Calculated properties

triclinic Mo2YLiO8 (P-1)
functional: DFT (r2SCAN)
volume: 13 A^3/atom
measured: volume 13.00 Å³/atom (diffraction)

cubic AlFeRh2 (Fm-3m), transition: Curie
functional: PBE linear response, Monte Carlo
Curie temperature from linear response: 583 K

orthorhombic AuTlO2 (Cmcm)
functional: vdW-DF-cx
crystal density: 8.33 g/cm³
formation energy with respect to competing phases: 164 meV atom⁻¹

hexagonal La3Ca2Ge3 (P63/mcm)
functional: r²SCAN+rVV10
crystal density: 5.12 g/cm³
formation energy with respect to competing phases: 4 meV atom⁻¹
cohesive energy of the solid: 4.51 eV/atom
total DOS at the Fermi energy: 0.16 per eV per atom

orthorhombic V2UO8 (Pnma)
functional: DFT (r2SCAN)
ε_inf: 4.41

tetragonal Al3Li (I4/mmm)
functional: DFT (r2SCAN)
crystal density: 2.28 g/cm³
formation energy with respect to competing phases: 23 meV atom⁻¹
cohesive energy of the solid: 3.16 eV/atom
total DOS at the Fermi energy: 0.33 per eV per atom

tetragonal Os2BaP2 (I4/mmm)
functional: isotropic Eliashberg theory in PBEsol
superconducting Tc within the isotropic approximation to Eliashberg theory: 0.0 K

rhombohedral BiTl2HgAu2 (R3m)
functional: DFT (r2SCAN)
enthalpy of formation: 0.0 eV/atom

orthorhombic ZnAu3Sr2 (Pmm2)
functional: r²SCAN+rVV10, for the best-conducting or the mean polarisation
lowest plasmon energy for the most conductive or the average polarisation: 8.04 eV

hexagonal OsHf6Te2 (P-62m)
functional: r²SCAN with spin-orbit coupling
mean spin-splitting energy ⟨ΔE⟩ at EF (r²SCAN): 49 meV

monoclinic Ta2Rb3AsS11 (Cc)
functional: at 0 K, r²SCAN+rVV10
largest linear electro-optic coefficient at constant strain: 2.44 pm/V
highest clamped EO figure of merit n³r: 34.2 pm/V
clamped n³r/ε in the optimal direction (ε parallel to the applied field): 3.37 pm/V

Ba2B3S6Br (P-1)
functional: hybrid DFT (HSE06)
volume: 26 A^3/atom